According to PBEsol, AgCu2PS4 (Pmn21) (under biaxial strain of +1.6% in the (001) plane) has an E_strain of 4.108 meV atom⁻¹ and an average of the two in-plane principal stresses (tension taken as positive) of 2.267 GPa. According to r2SCAN, BaIrRhC2 (I-4m2) has a near-Fermi-level density of states (DOS, window half-width ≈ 0.2 eV) of 0.191 states/eV per atom, an orientationally averaged unscreened plasma frequency of 2.946 eV, a basal-plane Drude plasma energy ħω_p of 2.966 eV, a c-axis Drude plasma frequency of 2.905 eV, a directionally averaged resistivity–mean free path product of 32.37 10⁻¹⁶ Ω m² and a product of resistivity and electron mean free path in the ab plane of 36.69 10⁻¹⁶ Ω m². At the MACE-MPA-0 (machine-learned potential) level, W3Mo6MnCr2 (Imm2) shows a v_t (polycrystal) of 3.121 km s⁻¹ and a Debye temperature Θ_D from the average sound velocity of 424.3 K. According to PET-OMAD-S (machine-learned potential), Al4N2AsSb (Pmm2) (remark: doubtful: it relaxed to a cell whose proportions differ from the given one's by over 8%; without LO-TO splitting) has a highest optical phonon frequency at Γ of 671 cm-1. According to PBEsol, VSi2 (Fddd) has a cell volume per atom of 12.4 Å3/atom. When VSi2 (P6422) is measured, the volume is 12.82 Å³/atom (diffraction). According to MS2, BiAlO3 (Cm) (remark: doubtful: it includes the strain energy of another functional's geometry) has an E_form of -2.27 eV/atom. At the MACE-MPA-0 (machine-learned potential) level, SrCaPt3Zn (R3m) (under uniaxial strain of +1.5% in the [1-100] direction) shows a cell volume per atom of 19.9 Å3/atom. At the MACE-MPA-0 (machine-learned potential) level, MoB2 (I41/amd) shows a lowest ω_opt(Γ) (< 0 if imaginary) of 88.65 cm-1.